First-principles data

PBEsol predicts that Ta4AuC2P in #187 has a density of states within about 0.2 eV of the Fermi level of 0.380 states/eV per atom, a shear modulus (Hill average) of 125.8 GPa, a Young's modulus (Hill average) of 322.7 GPa, an elastic constant C11 of 397.8 GPa, an elastic constant C12 of 142.1 GPa and an elastic constant C13 of 182.8 GPa. r2SCAN predicts that BiGa2Al3As6 in #156 has a theoretical smallest direct gap of 0.724 eV. TASK gives ordered GaP0.25As0.25Sb0.5 in #38 a hole mass (harmonic mean over directions) of 0.125 m_e. PBEsol predicts that Zr2Ta2Rh in I4/mmm has a resistivity at 300 K of 34.4 μΩ cm. r2SCAN predicts that FeAgO4 in #82 (on the lattice of RuAgO4) (remark: doubtful: it relaxed to a cell whose proportions differ from the given one's by over 8%) has a magnetic moment of 0.17 μB/atom. r2SCAN+SOC gives InGa2AuAs4 in #25 a density of states within about 0.2 eV of the Fermi level of 0.295 states/eV per atom. PBEsol predicts that manganese copper nitride (Mn3CuN) in #115 has a density of states within about 0.4 eV of the Fermi level of 0.844 states/eV per atom, a highest zone-centre vibration of the computed cell of 761.6 cm⁻¹ and a largest spin moment on one atom of 2.223 μB. Experiment gives Mn3CuN (tetragonal, P4/mmm) an ordered moment of 2.85 μB (for Mn, Mn I and II sites, approximate). PBEsol predicts that HfTa2VC2 in #6 has a density of states within about 0.2 eV of the Fermi level of 0.646 states/eV per atom, a Drude plasma energy (mean over directions) of 3.440 eV and a resistivity times mean free path, ρλ (mean over directions) of 13.23 10⁻¹⁶ Ω m². r2SCAN gives SrAgAl2Si in Imm2 a lattice constant a of 4.241 Å, a lattice constant b of 4.425 Å, a lattice constant c of 11.09 Å, a density of 4.431 g/cm³, a mean distance to the nearest neighbour of 2.706 Å and a mean distance from Ag to its 4 nearest neighbours of 2.644 Å. PET-OMAD-S+D3(BJ) (machine-learned potential) gives La5YO9 in #156 (remark: doubtful: it relaxed to a cell whose proportions differ from the given one's by over 8%) a bulk modulus of 165 GPa. LDA predicts that Hf2Zr3Rh in R-3m (remark: doubtful: it includes the strain energy of another functional's geometry) has a formation energy of -0.19 eV/atom. HSE06 gives NbWSi in #62 a formation energy of -0.47 eV/atom. MACE-MPA-0 (machine-learned potential) gives MgAg6Al in #187 a volume of 17.5 Å³/atom. r2SCAN predicts that AlB2N3 in #44 has a lattice constant a of 2.724 Å, a lattice constant b of 8.176 Å, a lattice constant c of 3.914 Å, a density of 3.452 g/cm³ and a mean distance to the nearest neighbour of 1.615 Å. r2SCAN gives lanthanum scandate (LaScO3) in #187 a mean electronic relative permittivity of 3.676 and a long-wavelength refractive index (mean over directions) of 1.917. In the lab, LaScO3 (Pnma) shows a refractive index of 2.11 (film, ellipsometry at 400 nm). PET-OMat-S (machine-learned potential) predicts that Cu2HgSiS4 in #7 has a shear modulus (Hill average) of 27.47 GPa, a Young's modulus (Hill average) of 72.72 GPa, a Poisson's ratio (Hill average) of 0.324, a longitudinal speed of sound in a polycrystal of 4.548 km/s, a transverse speed of sound in a polycrystal of 2.322 km/s and an elastic Debye temperature of 286.7 K.